Computed values

Formula  Symmetry  System  Method  Average volume per atom [A^3/atom]  expt.
MoCrO6  Amm2  biaxial ε_∥ = +0.75%, (001) plane  MACE-MPA-0 (machine-learned potential)  15.9  -
HfSSe  P3m1  -  optB88-vdW  24.0  -
HfZrTi2Si4  Pmm2  -  r2SCAN  16.4  -
Ba2CaReS6  I4/m  -  PBEsol  23.9  -
Sn3SiC2  P3m1  0.5 GPa  PBEsol  18.2  -
TiSi3O8  C2  -  PBEsol  17.0  -
ScBN2  P3m1  4 GPa  PBEsol  9.7  -
TiS2  P42/nmc  at 8 GPa  PBEsol  16.4  TiS2 (C2/m) at ambient pressure: volume 39.12 Å³/atom (diffraction)